rock-salt scandium bismuthide
functional: RPBE
volume: 28.4 Å³/atom

B2 nickel titanium
functional: PW91
volume: 13.6 Å³/atom
lab value: TiNi (P21/m): volume = 13.68 Å³/atom (diffraction)

hafnium trisulfide (P21/m)
functional: PBE+D3(BJ)
volume: 19.8 Å³/atom

AlAu2Cu (P-6m2), at a pressure of 4 GPa
functional: DFT (PBEsol)
volume: 14.9 Å³/atom

SiGe (P-6m2), -1.5% biaxial strain in the (10-10) plane
functional: AM05
volume: 20.8 Å³/atom

In2N5Sc2Y (R-3m), -2% axial strain in the [1-100] direction
functional: DFT (PBEsol)
volume: 12.2 Å³/atom

Cd2SeTe (R3m)
functional: PBE+D3(BJ)
volume: 31.2 Å³/atom

hexagonal Na3Sb (P63/mmc), +1.6% biaxial strain in the (0001) plane
functional: DFT (PBE)
volume: 30.7 Å³/atom
lab value: unstrained Na3Sb (P63/mmc): volume = 29.48 Å³/atom (diffraction)

C2GeSn3 (P63mc)
functional: r2SCAN meta-GGA
volume: 19.8 Å³/atom

Br2Cr2OTe (Pmm2)
functional: rev-vdW-DF2
volume: 23.9 Å³/atom

Li2NbO6Ta (R-3), +2.4% equibiaxial strain in (0001)
functional: DFT (PBE)
volume: 11.2 Å³/atom

CdHgS2 (P3m1), P3m1-type order, 50% pairs of dissimilar atoms
functional: RPBE
volume: 27.7 Å³/atom